Simulation summary

When omega-phase titanium (under biaxial strain of +3% in the (10-10) plane) is calculated with r²SCAN, the volume is 17.7 Å³ per atom. In experiments on unstrained Ti (P63/mmc), the volume is 17.64 Å³/atom (diffraction).